Q: What does DFT (LDA) give for HfTaN (P3m1) (on the lattice of HfZrN)?
A: The density of states within about 0.2 eV of the Fermi level is 0.265 states/eV per atom and the mean Fermi velocity is 3.982 10⁵ m/s.

Task: estimate the DFT-r2SCAN result for Ti3Ge (Pm-3m).
Answer: lattice constant a 3.997 Å, density 5.623 g/cm³ and mean distance to the nearest neighbour 2.826 Å

Task: estimate the DFT-HSE06 result for MoPt3 (Pmmm).
Answer: volume 15.0 Å³ per atom

Task: estimate the DFT-HSE06 result for IrCuAl2 (Cmme) (remark: doubtful: it includes the strain energy of another functional's geometry).
Answer: energy of formation -0.80 eV per atom

Task: estimate the optB88-vdW result for Al2Ni3As (R-3m).
Answer: calculated band gap 0.00 eV

Q: What does PET-OMat-S (machine-learned potential) give for Au2CdSiTe4 (I-42m)?
A: The volume is 31.9 Å³ per atom.

Task: estimate the DFT-PBEsol result for Mg2Ga2O5 (R3m).
Answer: energy of formation -2.27 eV per atom

Q: What does MACE-MPA-0 (machine-learned potential) give for Hf2Ti2Ru (R-3m) (on the lattice of Ti2Nb2Ru) (remark: without LO-TO splitting)?
A: The top optical phonon is 242 cm⁻¹.

Q: What does DFT-PBEsol give for RbAuS (Cmcm) (remark: without LO-TO splitting)?
A: The top optical phonon is 330 cm⁻¹.

Task: estimate the DFT-r2SCAN result for MgPt2Al (I4/mmm) (remark: without LO-TO splitting).
Answer: top optical phonon 351 cm⁻¹

Q: What does AM05+SOC give for antiperovskite Ca3SnO (Pm-3m) (-4.5% uniaxial strain along [111])?
A: The volume is 21.3 Å³ per atom.
As measured, unstrained Ca3SnO (Pm-3m) has a volume of 22.59 Å³/atom (diffraction).

Task: estimate the BLYP result for HfAg2 (P4/nmm) (at 7.5 GPa).
Answer: lowest optical phonon at the zone centre (negative if imaginary) 65.19 cm⁻¹

Task: estimate the mBEEF result for Ni9Ga2Ge (P-3m1).
Answer: density of states within about 0.4 eV of the Fermi level 0.550 states/eV per atom, spin polarisation near the Fermi level -45.73 % and largest spin moment on one atom 0.325 μB

Q: What does DFT-PBEsol give for Ba2CdTeO6 (R-3) (+2.4% biaxial strain in the (0001) plane)?
A: The volume is 14.9 Å³ per atom.

Task: estimate the DFT-HSE06 result for Hg2Al (P21/m) (remark: doubtful: it relaxed to a cell whose proportions differ from the given one's by over 8%).
Answer: density of states within about 0.2 eV of the Fermi level 0.292 states/eV per atom

Q: What does rMS-RPBEl give for CaMgAgY (F-43m) (+3.6% uniaxial strain along [110])?
A: The volume is 27.7 Å³ per atom.